Calculated properties

With r2SCAN+D3(BJ), we obtain for TaW3S8 (Pmm2) ((010) biaxial strain, ε_∥ = +2%, ε_⊥ = 0) a DOS near E_F (about ±0.4 eV) of 0.193 states/eV per atom, a strain energy E_s of 12.88 meV atom⁻¹ and a mean in-plane stress (negative in compression) of 5.606 GPa.
With DFT (PBEsol), we obtain for CaC2-type SrC2 a lowest q = 0 optical phonon frequency ν_opt (minus sign if imaginary) of 197.6 cm^-1.
Calculations on VO2 (Fm-3m) with vdW-DF-cx+U yield a magnetization M of 0.33 Bohr magnetons per atom.
Calculations on Mn3Ir (P63/mmc) (uniaxial strain ε = +3% along [1-100]) with WC yield a DOS near E_F (about ±0.2 eV) of 1.091 states/eV per atom.
With DFT (PBE), we obtain for TaPtSi4 (Amm2) a DOS near E_F (about ±0.2 eV) of 0.446 states/eV per atom.
Calculations on face-centered cubic Pd with GFN1-xTB (tight binding) yield a Hill-averaged shear modulus G_H of 12.65 GPa, a VRH Young's modulus of 36.92 GPa, a C11 of 154.9 GPa, a C12 of 147.1 GPa, a C44 of 26.31 GPa and a polycrystalline Poisson's ratio ν (Hill average) of 0.459. As measured, it has a shear modulus of 44 GPa (ultrasonic pulse-echo overlap), a Young's modulus of 115 GPa (fcc, 293 K, static), a C11 of 227.1 GPa (single crystal, 300 K), a C12 of 176.1 GPa (0 K, adiabatic), a C44 of 71.7 GPa (single crystal) and a Poisson's ratio of 0.39 (fcc, 298 K, annealed).
With MACE-MPA-0 (machine-learned potential), we obtain for CdHgPCl (Pmm2) (-1.2% biaxial strain in the (010) plane) a strain energy E_s of 1.432 meV atom⁻¹ and a mean in-plane stress (negative in compression) of -0.670 GPa.
With PBE+U, we obtain for EuCo4Ni5In2 (P4/mbm) an enthalpy of formation of -0.05 eV atom⁻¹.
Calculations on ordered Cd0.5Zn0.5Te (P-4m2) with r2SCAN meta-GGA yield a lowest q = 0 optical phonon frequency ν_opt (minus sign if imaginary) of 44.84 cm^-1.
With DFT-LDA, we obtain for YScN2 (P4/mmm) a volume per atom of 12.5 A^3/atom.
With RPBE, we obtain for a 2D sheet of GeBiSbTe4 a calculated lowest direct bandgap of 0.544 eV.
With DFT (PBE), we obtain for nickeline (NiAs) (P63/mmc) a volume per atom of 14.6 A^3/atom. Measurements on it find a volume of 14.07 Å³/atom (diffraction).